Simulation summary

Formula & Symmetry & Case & Method & Remark & Result & measured \\
\hline
tetragonal HgRb₂GeSe₄ & I4̄, No. 82 & (100) facet, 11.6 Å film & r2SCAN+SOC & doubtful: it includes the strain energy of another functional's geometry & surface formation energy 0.18 J/m^2 & - \\
trigonal Ga₆Hf₁₀N & P3̄1m, No. 162 & - & PBEsol & without LO-TO splitting & highest phonon wavenumber at q = 0 (without LO–TO splitting) 453 cm⁻¹ & - \\
C14 Laves phase Cr₂Ti & - & - & r2SCAN+rVV10 & - & mean atomic volume 13.2 Å³/atom & volume 14.05 Å³/atom (diffraction) \\
tetragonal Pd₄P & I4₁/a, No. 88 & (001) facet, 8.3 Å film & PET-OMAD-S (machine-learned potential) & - & surface formation energy 1.70 J/m^2 & - \\
triclinic Al₂Fe₃Si₃ & P1̄, No. 2 & tungsten on the iron site (8-fold site), 1 in 12 & MACE-MPA-0 (machine-learned potential) & - & energy of substitution 0.94 eV & - \\
orthorhombic PdHf₂Si₂ & Immm, No. 71 & - & LDA & doubtful: it includes the strain energy of another functional's geometry & enthalpy of formation -0.92 eV atom⁻¹ & - \\
rhombohedral AlGaO₃ & R3c, No. 161 & - & WC & - & enthalpy of formation -2.49 eV atom⁻¹ & - \\
tetragonal NiTa₄P & P4/mcc, No. 124 & (101) facet, 7.6 Å film & PBEsol & - & N(E) within ~0.2 eV of EF 0.928 states/eV per atom & - \\
La5As4S & I4/mmm & - & TM & doubtful: it includes the strain energy of another functional's geometry & enthalpy of formation -1.76 eV atom⁻¹ & - \\
triclinic OsMo₂Te₄ & P1̄, No. 2 & - & HSE06 & - & enthalpy of formation -0.34 eV atom⁻¹ & - \\
hexagonal perovskite Ta₄Ba₅O₁₅ & - & scandium on the tantalum site (3-fold site), 1 in 4 & SOGGA & - & net μ_spin per cell 2.001 μ_B; maximum local spin moment 0.526 μ_B & - \\
rhombohedral ScY₃O₆ & R3̄, No. 148 & indium on the scandium site (site 1 of 2), 1 in 4 & r2SCAN+rVV10 & - & energy of substitution 5.26 eV & - \\
BaAgBi & P63/mmc & (11-20) surface, 9.8 Å film & PBEsol & - & average nearest-neighbor distance ⟨dNN⟩ 2.990 angstrom; film thickness measured between the outermost atomic centers 7.648 angstrom; shortest interatomic distance 2.746 angstrom & - \\
Rh2NiZn4 & I4/mmm & Ga substituting for Zn, 1 in 16 & r²SCAN & - & lattice parameter a 5.745 angstrom; unit-cell parameter c 6.002 angstrom; average bond length at the dopant site (6 nearest neighbors) 2.496 angstrom; volumetric strain based on volume per atom 0.094 % & - \\
monoclinic Sc₈C₂N₃ & C2/m, No. 12 & silicon on the carbon site, 1 in 4 & PBEsol & doubtful: the average over energy may be far from the value at the Fermi level itself, and can even change the other way & N(E) within ~0.4 eV of EF 0.624 states/eV per atom & - \\
monoclinic Ga₂SSeTe & Cm, No. 8 & (010) facet, 3.9 Å film & LDA & doubtful: it includes the strain energy of another functional's geometry & surface formation energy 0.43 J/m^2 & - \\